1. cubic Sc₄Bi₃Se in #221, Immm atomic arrangement with 50% mixed pairs: r2SCAN meta-GGA V/N 25.7 A^3/atom
2. rhombohedral vanadium ditelluride (VTe₂) in #160, at 1.5 gigapascals: r2SCAN+D3(BJ) V/N 24.6 A^3/atom; vs experiment: VTe2 (C2/m) at ambient pressure: volume 24.47 Å³/atom (diffraction)
3. hexagonal mercury sulfide (HgS) in #194: HSE06+D3(BJ) V/N 20.6 A^3/atom; vs experiment: HgS (F-43m): volume 25.05 Å³/atom (diffraction)
4. tetragonal Ag₅Al₂ in #139: PET-OMat-S (machine-learned potential) V/N 17.0 A^3/atom